[DFT (r2SCAN)] ScMn6Ge6 (P6/mmm): highest magnetic moment on any atom = 2.42 μB, μ_0M = 0.00 T, magnitude of the spin polarization at the Fermi level = 0.00 %, energy of the lowest non-ferromagnetic order relative to the ferromagnetic state = -15 meV per magnetic atom [experimental value: ordered moment 2.12 μB (for Mn, at 1.5 K, by neutron diffraction, on a powder)]
[DFT (r2SCAN)] Al2MnSi (P63/mmc): highest magnetic moment on any atom = 0.80 μB, μ_0M = 0.00 T, magnitude of the spin polarization at the Fermi level = 0.00 %, energy of the lowest non-ferromagnetic order relative to the ferromagnetic state = -12 meV per magnetic atom
[DFT (r2SCAN)] Mn4Co5Ga (R-3m) (remark: the magnetic order is undecided): highest magnetic moment on any atom = 3.16 μB, μ_0M = 0.00 T, magnitude of the spin polarization at the Fermi level = 0.00 %, energy of the lowest non-ferromagnetic order relative to the ferromagnetic state = -2 meV per magnetic atom
[r2SCAN+rVV10] VGa2Se4 (P-3m1): highest magnetic moment on any atom = 2.35 μB, μ_0M = 0.00 T, energy of the lowest non-ferromagnetic order relative to the ferromagnetic state = -50 meV per magnetic atom
[DFT (r2SCAN)] Fe3Mn2Ge (P2/c): highest magnetic moment on any atom = 3.01 μB, μ_0M = 0.00 T, magnitude of the spin polarization at the Fermi level = 0.00 %, energy of the lowest non-ferromagnetic order relative to the ferromagnetic state = -61 meV per magnetic atom
[DFT (r2SCAN)] HfMn (Pm-3m) (remark: the magnetic order is undecided): highest magnetic moment on any atom = 3.28 μB, μ_0M = 0.77 T, magnitude of the spin polarization at the Fermi level = 59 %, energy of the lowest non-ferromagnetic order relative to the ferromagnetic state = 4 meV per magnetic atom
[DFT (r2SCAN)] PtCo2V (R-3m): highest magnetic moment on any atom = 1.65 μB, μ_0M = 0.26 T, magnitude of the spin polarization at the Fermi level = 57 %
[DFT (r2SCAN)] Be2CoFe (P4/mmm): highest magnetic moment on any atom = 2.53 μB, μ_0M = 0.00 T, magnitude of the spin polarization at the Fermi level = 0.00 %, energy of the lowest non-ferromagnetic order relative to the ferromagnetic state = -9 meV per magnetic atom
[hybrid DFT (HSE06)] NiBi2O6 (P42/mnm): highest magnetic moment on any atom = 1.72 μB, μ_0M = 0.00 T, energy of the lowest non-ferromagnetic order relative to the ferromagnetic state = -8 meV per magnetic atom
[DFT (r2SCAN)] RuMnAs4 (P2/m): highest magnetic moment on any atom = 2.99 μB, μ_0M = 0.00 T, magnitude of the spin polarization at the Fermi level = 0.00 %, energy of the lowest non-ferromagnetic order relative to the ferromagnetic state = -57 meV per magnetic atom
[DFT (r2SCAN)] Al9Ni3Gd (R32): highest magnetic moment on any atom = 7.12 μB, μ_0M = 0.00 T, magnitude of the spin polarization at the Fermi level = 0.00 %, energy of the lowest non-ferromagnetic order relative to the ferromagnetic state = -12 meV per magnetic atom
[r2SCAN+D4] VSe4I (C2/c): highest magnetic moment on any atom = 0.80 μB, μ_0M = 0.00 T, magnitude of the spin polarization at the Fermi level = 0.00 %, energy of the lowest non-ferromagnetic order relative to the ferromagnetic state = -22 meV per magnetic atom
[DFT (r2SCAN)] tetragonal Heusler SnFeRh2: highest magnetic moment on any atom = 3.38 μB, μ_0M = 0.81 T, magnitude of the spin polarization at the Fermi level = 8 % [experimental value: saturation moment per atom 0.925 μB (tetragonally distorted Heusler, 4.2 K)]
[DFT (r2SCAN)] CrZr5Sb2 (I4/mcm): highest magnetic moment on any atom = 2.84 μB, μ_0M = 0.00 T, magnitude of the spin polarization at the Fermi level = 0.00 %, energy of the lowest non-ferromagnetic order relative to the ferromagnetic state = -79 meV per magnetic atom
[r2SCAN+U] V3HfO9 (C2) (remark: the magnetic order is undecided): highest magnetic moment on any atom = 0.67 μB, μ_0M = 0.07 T, energy of the lowest non-ferromagnetic order relative to the ferromagnetic state = 0.0 meV per magnetic atom
[DFT (r2SCAN)] Pd3Co2 (R-3m): highest magnetic moment on any atom = 2.11 μB, μ_0M = 0.83 T, magnitude of the spin polarization at the Fermi level = 66 %, energy of the lowest non-ferromagnetic order relative to the ferromagnetic state = 7 meV per magnetic atom